With r²SCAN, we obtain for Al2Ga2SbPAs2 in Aem2 (biaxially strained by -3% in the (010) plane) a calculated smallest direct gap of 0.688 eV.

With GGA-PBEsol, we obtain for C15 Laves phase BaPd2 in Fd-3m a volume of 20.5 Å³/atom.

With GW (G0W0 from PBE), we obtain for FeB2 in Pnma (biaxially strained by +2% in the (010) plane) a calculated band gap of 0.53 eV.

Calculations on L10 NiPd with PET-OMat-S (machine-learned potential) yield an elastic constant C44 of 102.8 GPa, a Poisson's ratio (Hill average) of 0.333, a longitudinal speed of sound in a polycrystal of 5.028 km/s, a transverse speed of sound in a polycrystal of 2.514 km/s and an elastic Debye temperature of 355.6 K.

With DFT-LDA, we obtain for MgZnSe2 in P-4m2 a volume of 23.4 Å³/atom.

Calculations on GaAlO3 in Cm (+0.8% biaxial strain in the (001) plane) with PET-MAD-S 1.6 (machine-learned potential) yield a volume of 10.1 Å³/atom.

Calculations on ordered InP0.5Sb0.5 in R3m with GGA-PBEsol yield a lattice constant a of 4.373 Å, a lattice constant c of 21.55 Å, a density of 5.336 g/cm³ and a mean distance to the nearest neighbour of 2.616 Å.

Calculations on ordered ZnS0.5Se0.5 in P3m1 with Stillinger-Weber (force field) yield a volume of 21.4 Å³/atom.

Calculations on SnSi2Ge3 in I-4m2 (biaxially strained by +2% in the (001) plane) with GGA-PBE yield a volume of 25.0 Å³/atom.

Calculations on Pt7Ga in Fm-3m with AM05 yield a density of states within about 0.2 eV of the Fermi level of 1.122 states/eV per atom.

When unstrained K5SnAs3 (P21/c) is measured, the volume is 32.29 Å³/atom (293 K, diffraction). Calculations on K5SnAs3 in P21/c (+1% biaxial strain in the (001) plane) with GGA-PBEsol yield a volume of 32.4 Å³/atom.

Calculations on a sheet of HfSnSSe3 (+3% biaxial strain in its plane) with GGA-PBEsol yield an energy relative to the unstrained cell of 14.55 meV/atom and a mean in-plane stress, positive in tension of 1.419 N/m.

With SevenNet-0 (machine-learned potential), we obtain for Ga3PAs2 in P3m1 ((0001) biaxial strain, ε∥ = +1.5%, ε⊥ = 0) a lowest optical phonon at the zone centre (negative if imaginary) of 59.42 cm⁻¹.

Calculations on WGa3 in I4/mmm with PW91 yield a volume of 15.6 Å³/atom.

Calculations on bayerite H3AlO3 in P2_1/c ((100) biaxial strain, ε∥ = -3%, ε⊥ = 0) with PBE+D3(BJ) yield a mean distance to the nearest neighbour of 1.110 Å, a shortest distance from O to its first shell of neighbours of 0.982 Å and a longest distance from O to its first shell of neighbours of 0.993 Å.

With GGA-PBEsol, we obtain for Ga7BAs8 in Pm (remark: without LO-TO splitting) a highest zone-center phonon of 562 cm-1.

Calculations on AuNaCl2 in P3m1 with GGA-PBE yield an electron effective mass of 0.14 m_e.

Calculations on HfZr2SiO8 in P-4m2 with optB88-vdW yield a calculated band gap of 1.80 eV.

With MACE-MPA-0+D3(BJ) (machine-learned potential), we obtain for Hf2LaKO6 in P4/mmm (under 6 GPa) a volume of 13.4 Å³/atom.

Calculations on SnCu4As4 in P-43m with PET-MAD-S 1.6 (machine-learned potential) (remark: without LO-TO splitting) yield a highest zone-center phonon of 263 cm-1.

With r²SCAN, we obtain for Sn5C3 in P-43m a bulk modulus of 90 GPa.

Calculations on Ga4PAs2Sb in Cm with PET-OMat-S (machine-learned potential) yield a shear modulus (Hill average) of 36.80 GPa and a Young's modulus (Hill average) of 90.93 GPa.

When VCrO4 (Cmcm) is measured, the volume is 11.38 Å³/atom (diffraction). Calculations on VCrO4 in P-42_1m with GGA-PBE yield a volume of 9.9 Å³/atom.

With GGA-PBE, we obtain for ZrHfSr2O6 in P4/mmm a density of 6.254 g/cm³, a mean distance to the nearest neighbour of 2.245 Å, a lattice constant a of 5.879 Å, a lattice constant c of 4.156 Å and a mean distance from the Zr site to its 6 nearest neighbours of 2.085 Å.

With HSEsol, we obtain for ordered In0.75Ga0.25N in P-43m a calculated smallest direct gap of 0.965 eV.

Calculations on stannite-type HgCu2SiTe4 (uniaxial strain ε = -0.75% along [110]) with r²SCAN yield an energy relative to the unstrained cell of 0.341 meV/atom and a uniaxial stress, positive in tension of -0.502 GPa.

Calculations on a two-dimensional crystal of ordered In0.5Ga0.5Se with r²SCAN+D3(BJ) (remark: doubtful) yield an ionization potential of 6.30 eV.

With PW91, we obtain for CaBi3 in Pm-3m (remark: doubtful) a density of states within about 0.2 eV of the Fermi level of 0.463 states/eV per atom and a mean Fermi velocity of 9.554 10⁵ m/s.

Calculations on W2VN3 in Amm2 ([010], [100] shear strain component = +2.25%) with PET-MAD-S 1.6 (machine-learned potential) yield an energy relative to the unstrained cell of 2.219 meV/atom and a shear stress of 3.094 GPa.

With PBE+D3(BJ), we obtain for Ga3InSe2S2 in P3m1 (uniaxial strain ε = -1% along [11-20]) an electron effective mass of 0.14 m_e.

With GGA-PBEsol, we obtain for SnZrSr2O6 in Amm2 an electron effective mass of 0.32 m_e.

With PET-OMat-S (machine-learned potential), we obtain for WCu2Na2O6 in C2/m a volume of 12.9 Å³/atom.